orthorhombic K$_{3}$SbS$_{4}$ by DFT-r2SCAN → total (electronic + ionic) dielectric constant 7.3
Y$_{3}$Cu$_{4}$Ge$_{4}$ [Immm, No. 71], wavelength: 300, thickness: 10 by DFT-PBEsol → chroma C* 3, solar absorptance α$_{s}$ (flat surface) 49 %, daylight transmittance at a film thickness of 10 nm 25 %, spectral width of the hyperbolic region 0.00 eV, ΔR between polarizations at 300 nm 12 points
α-quartz BeF$_{2}$ [P3$_{1}$21, No. 152] by DFT-r2SCAN → density 2.40 g/cm^3, signed distance to the hull of all other phases (positive above) -2039 meV atom⁻¹, cohesive energy of the solid 5.36 eV/atom [observed: BeF2 (amorphous): density = 1.98 g/cm³; BeF2 (phase not stated): cohesive energy = 1502 kJ/mol (atomization energy of the solid, per formula unit)]
ThFe5 [P6/mmm] by DFT-r2SCAN → minimum plasma frequency over all directions 4.03 eV, largest plasma energy ħω_p along any direction 4.10 eV, Fermi velocity (RMS average) 3.74 10⁵ m/s, bulk resistivity times mean free path, ρ$_{0λ}$ 12.5 10⁻¹⁶ Ω m², minimum ρλ over the transport axes 11.8 10⁻¹⁶ Ω m², ρ$_{0λ}$ along the worst transport axis 14.2 10⁻¹⁶ Ω m²
AuPt<sub>2</sub>CsTe<sub>4</sub> [Cmmm] by DFT-PBE → formation enthalpy -0.39 eV/atom
KAuTe [Pmma] by DFT-r2SCAN → calculated E$_{g}$^dir 1.06 eV
Yb$_{3}$AuIn$_{3}$Ge$_{2}$ [P-62m, No. 189] by DFT-r2SCAN → mean atomic volume 22.8 Å^3/atom [observed: volume = 22.77 Å³/atom (293 K, diffraction)]
ThSi2-type YSi$_{2}$ [I4$_{1}$/amd, No. 141] by DFT-r2SCAN → density 4.19 g/cm^3, signed distance to the hull of all other phases (positive above) 78 meV atom⁻¹, cohesive energy of the solid 5.05 eV/atom, D(E$_{F}$) 0.41 per eV per atom [observed: density = 4.39 g/cm³ (tetragonal, theoretical density)]
ZrRhP [Pnma, No. 62] by DFT-r2SCAN → −ε$_{1}$/ε$_{2}$ at 633 nm 0.00, reflectance (633 nm) 56 %, daylight transmittance at a film thickness of 10 nm 20 %, ΔR between polarizations at 633 nm 4 points, average interband ε$_{2}$ from 800 to 2500 nm 25.3, mean absorption cross section per unit volume of a small sphere in water at wavelengths from 700 to 1350 nm 2.7 μm² per μm³
Na$_{8}$Te$_{3}$F$_{2}$ [I-4m2, No. 119] by DFT-r2SCAN → magnetic moment per atom 0.00 Bohr magnetons per atom
TaO2(ClO2) [Cc] by DFT-r2SCAN → ε$_{∞}$ 4.31
CaRu2As2 [I4/mmm] by phonons alone in PBEsol, at 300 K → electron MFP at 300 K 10.1 nm
Ca$_{2}$WO$_{5}$ [C2/c, No. 15] by DFT-r2SCAN → density 5.78 g/cm^3, cohesive energy of the solid 6.25 eV/atom
GaPH$_{3}$I$_{3}$ [R3, No. 146] by r²SCAN+D4 → formation enthalpy -0.34 eV/atom
BaCu$_{2}$As$_{2}$ [I4/mmm, No. 139], wavelength: 555, thickness: 10 by DFT-PBEsol → b* color value (+ yellow, − blue) 10, chroma C* 11, solar absorptance α$_{s}$ (flat surface) 50 %, daylight transmittance at a film thickness of 10 nm 43 %, spectral width of the hyperbolic region 0.32 eV, ΔR between polarizations at 555 nm 10 points
BaC4O4 [I4/mcm] by DFT-r2SCAN → mean atomic volume 14.0 Å^3/atom [observed: volume = 13.94 Å³/atom (diffraction)]